First-principles data

Formula & Space group & System & lab value & Functional & Remark & Result \\
\hline
GdSi & Pnma & - & - & rVV10 & - & m$_{spin}$(Gd) 7.04 μB \\
ThCr2Si2-type BaPd2As2 & I4/mmm & - & a = 4.489, c = 10.322 Å (ThCr2Si2-type tetragonal, single crystal, 300 K, powder X-ray diffraction) & PBE+D3 & - & a 4.463 Å; cell parameter along the c axis 10.374 Å \\
cubic perovskite BaIrO$_3$ & - & - & BaIrO3 (3C): Debye temperature = 335 K (calorimetric, low-temperature specific heat) & r2SCAN & - & longitudinal sound velocity 5.38 km/s; shear wave velocity 2.79 km/s; Debye characteristic temperature 394 K \\
Bi$_2$O$_2$Se & I4/mmm & - & - & PBE+D3 & - & theoretical minimum direct band gap 1.47 eV \\
K6Yb3P5S20 & C2/c & - & - & r²SCAN+D3 & - & a 26.954 Å; cell length b 12.526 Å; cell parameter along the c axis 25.120 Å; β 118.03 ° \\
MnB$_4$ & P2$_1$/c & - & - & SCAN & in its own antiferromagnetic order & magnetic moment per atom 0.0 Bohr magnetons per atom \\
orthorhombic LaInO$_3$ & Pnma & - & - & PBEsol & - & theoretical E$_g$ 2.9 eV \\
antifluorite Mg$_2$Ge & - & - & static permittivity = 21.7 & HSE06+D3 & - & static dielectric constant ε$_0$ 19 \\
K$_2$Hg$_3$Sn$_2$S$_8$ & Aea2 & cell and ions relaxed in r2SCAN+rVV10 & - & r²SCANh & - & theoretical minimum direct band gap 2.86 eV \\
BaGa$_2$Si$_2$O$_8$ & C2/c & - & - & PBEsol & of the electrons alone, at long wavelengths & refractive index n 1.70; linear birefringence 0.0169 \\
LuCo$_3$B$_2$ & P6/mmm & - & volume = 10.77 Å³/atom (diffraction) & PBEsol & - & average volume per atom 10 Å3/atom \\
CoSb2O6 & P42/mnm & - & a = 4.649, c = 9.276 Å (powder, neutron diffraction) & B3LYP & - & a 4.710 Å; cell parameter along the c axis 9.373 Å \\
spinel CdFe$_2$O$_4$ & - & cell and ions relaxed in r2SCAN+U & band gap = 2.3 eV & G₀W₀@HSE06 & - & theoretical E$_g$ 4.2 eV \\
half-Heusler MnIrSn & - & - & - & rev-vdW-DF2 & in its own antiferromagnetic order & magnetic moment per atom 0.0 Bohr magnetons per atom \\
Cs$_2$Hg$_3$S$_4$ & Ibam & - & - & optB86b-vdW & - & ΔH$_f$ -0.7 eV/atom \\
C15 TaV2 & Fd-3m & - & shear modulus = 47.8 GPa (10 K, resonant ultrasound spectroscopy), Poisson's ratio = 0.375 (300 K, resonant ultrasound spectroscopy); TaV2 (alloy, Im-3m): Young's modulus = 143.8 GPa (295 K, resonant ultrasound spectroscopy) & PBE+D3 & - & isotropic shear modulus 40.2 GPa; polycrystalline Young's modulus E 113 GPa; Poisson's ratio (polycrystalline average) 0.411; single-crystal elastic constant C11 279 GPa; single-crystal elastic constant C12 179 GPa; single-crystal elastic constant C13 179 GPa \\
K$_2$Au$_2$SnS$_4$ & P-1 & cell and ions relaxed in r2SCAN+rVV10 & - & CAM-B3LYP & - & theoretical minimum direct band gap 5.65 eV \\
AuCl$_3$ & P2$_1$/c & - & - & HSE06+D3 & - & theoretical minimum direct band gap 2.59 eV \\
farringtonite Mg$_3$(PO$_4$)$_2$ & - & - & volume = 12.18 Å³/atom (diffraction) & LDA & - & average volume per atom 12 Å3/atom \\
P$_2$Se$_5$ & P2$_1$/c & cell and ions relaxed in r2SCAN+rVV10 & - & HSE06 & - & theoretical E$_g$ 2.0 eV \\
tetragonal TiRh & - & - & volume = 14.95 Å³/atom (diffraction) & revPBE & - & average volume per atom 15 Å3/atom \\
Rh$_2$O$_3$ & R-3c & geometry: r2SCAN & band gap = 1.4 eV (I) & mTASK & - & theoretical E$_g$ 1.1 eV \\
Th$_3$Si$_2$ & P4/mbm & - & formation enthalpy = -279.6 kJ/mol (298 K) & revTPSS & - & ΔH$_f$ -0.7 eV/atom \\
wolframite-type MgWO$_4$ & P2/c & - & - & LDA & the highest of several in any direction & ω$_{LO}$(Γ) 920 cm-1 \\
Ag$_2$MoI$_4$O$_{14}$ & C2/c & - & - & r²SCAN+rVV10, corrected for spin-orbit coupling & - & theoretical minimum direct band gap 2.11 eV \\
Magnéli phase V$_4$O$_7$ & - & - & a = 5.504 Å (four-circle X-ray diffraction, on the paper's own axes) & r²SCAN+D3 & - & a 5.525 Å; cell length b 6.746 Å; cell parameter along the c axis 6.950 Å; lattice angle α 64.44 °; β 70.33 °; lattice angle γ 75.21 ° \\
chalcopyrite CdSnAs$_2$ & - & - & a = 6.092 Å (chalcopyrite, X-ray diffraction) & r²SCAN+D3 & - & a 6.112 Å; cell parameter along the c axis 11.959 Å \\
K$_3$Cu$_3$Th$_2$S$_7$ & Cmcm & - & K3Cu3Th2S7 (Pbcn): volume = 23.32 Å³/atom (273 K, diffraction) & r²SCAN-L & - & average volume per atom 24 Å3/atom \\
EuCdGeSe$_4$ & Ama2 & - & - & PBEsol & - & average volume per atom 26 Å3/atom \\
NZP-type RbTi$_2$(PO$_4$)$_3$ & - & - & volume = 12.97 Å³/atom (295 K, diffraction) & r²SCAN+D4 & - & average volume per atom 13 Å3/atom \\
alpha′-Ga$_2$S$_3$ & Cc & - & highest zone-centre phonon = 411 cm⁻¹ (powder, infrared spectroscopy) & BEEF-vdW & without LO-TO splitting & highest optical phonon frequency at Γ 379 cm-1 \\
A15 V$_3$Sn & - & - & - & rev-vdW-DF2 & - & magnetic moment per atom 0.0 Bohr magnetons per atom \\